tetragonal SrRuAs (strontium ruthenium arsenide) [P4/nmm] / rVV10 / average DOS within approximately ±0.2 eV of the Fermi level: 0.680 states/eV per atom / isotropic shear modulus μ (Hill approximation): 26.12 GPa / modulus of elasticity (Hill average): 62.18 GPa / stiffness matrix element C11: 102.8 GPa / stiffness matrix element C12: 29.40 GPa / stiffness matrix element C13: 18.78 GPa
tetragonal Ir2Mo2Si3Ge [P4mm] / r2SCAN+rVV10 / V/N: 13.7 A^3/atom
trigonal WSn3S2Se6 [P3m1] / SevenNet-0 (machine-learned potential) (remark: doubtful: it includes the strain energy of another functional's geometry) / formation energy per atom: -0.33 eV atom⁻¹
rhombohedral hexalithium uranate (Li6UO6) [R-3m] / r2SCAN / V/N: 11.4 A^3/atom; vs experimental value: volume = 11.35 Å³/atom (diffraction)
hexagonal Zr3Cu4SiGe [P-6] / r2SCAN-L (remark: doubtful: it includes the strain energy of another functional's geometry) / formation energy per atom: -0.49 eV atom⁻¹
KCeRu2O6 [P4/mmm] / PBEsol / average DOS within approximately ±0.2 eV of the Fermi level: 1.022 states/eV per atom / spin polarisation of the electronic states near the Fermi level: 43.62 %
HfZr2CrC4 [P-1], P-1 order / PBEsol / magnetic moment per atom: 0.18 μB per atom
tetragonal SrRhAg2F8 (strontium rhodium silver fluoride) [I-4m2], under 8 GPa / r2SCAN / magnetic moment per atom: 0.08 μB per atom
orthorhombic Cd2Hg2S3Te [Pmmm] / r2SCAN / V/N: 22.7 A^3/atom
BeZn2Se2Te [P3m1] / PBEsol / V/N: 22.3 A^3/atom
rhombohedral Ba2PtAl intermetallic [R3m] / r2SCAN / average DOS within approximately ±0.2 eV of the Fermi level: 1.032 states/eV per atom / mean magnitude of the group velocity on the Fermi surface: 2.843 10⁵ m/s
trigonal CaH2Te2 [P-3m1] / LDA / lowest q = 0 optical phonon frequency ν_opt (minus sign if imaginary): -45.08 cm^-1
cubic RuIrCuZn intermetallic [F-43m], lattice fixed to that of FeIrCuZn / r2SCAN (remark: doubtful: the average over energy may be far from the value at the Fermi level itself, and can even change the other way) / average DOS within approximately ±0.2 eV of the Fermi level: 0.829 states/eV per atom
tetragonal Nb2Fe3Al intermetallic [P4/mmm] / MGGAC / magnetic moment per atom: 0.16 μB per atom
VSnS2Se2 [Pm] / rev-vdW-DF2 / shortest Se–neighbor distance in the first coordination shell: 2.413 Å / largest Se–ligand distance in the first coordination shell: 2.678 Å
orthorhombic SrSn3Ti4O12 (strontium tin titanium oxide) [Amm2], -0.5% uniaxial deformation along [010] / r2SCAN / V/N: 13.3 A^3/atom